First-principles data

AlIn2N4Sc (R3m), (0001) plane strained biaxially by -1% by evGW0@r2SCAN -> theoretical energy gap 2.77 eV
Al4N3P (P-43m), at 12 gigapascals by r2SCAN+D3(BJ) (remark: doubtful: the gap is so narrow that the bands may be crossed or inverted) -> theoretical direct gap Eg,dir 0.174 eV
IrLa2Ni (R3m) by optB88-vdW (remark: doubtful) -> Fermi-surface average of vF 2.422 10⁵ m/s
CdMgS6Si2 (R3) by MACE-MPA-0 (machine-learned potential) -> aggregate shear-wave velocity VS 2.786 km/s, elastic-constant Debye temperature TD 350.3 K
trigonal selenium (P3121), uniaxial ε_[0001] = +3%, ε⊥ = 0 by HSE06+D3(BJ) -> theoretical direct gap Eg,dir 1.372 eV; vs experiment: unstrained Se (P3221): smallest direct gap = 1.95 eV (at an unstated temperature)
NaPPtS4 (I4/mcm) by HSE -> second-order elastic constant C33 160.9 GPa, second-order elastic constant C44 8.99 GPa, maximum zone-centre phonon frequency ω_max of the modelled cell 603.7 cm-1, Hill-averaged Poisson ratio 0.264, longitudinal sound velocity vl (polycrystalline) 3.225 km/s, aggregate shear-wave velocity VS 1.826 km/s
Al2CuTi3 (P4/mmm) by EAM (force field) -> lowest zone-centre optic mode frequency (negative when imaginary) 75.09 cm-1
Al3P2Sb (Imm2) by GGA-PBEsol (remark: without LO-TO splitting) -> maximum zone-center phonon frequency (no LO-TO splitting) 428 cm-1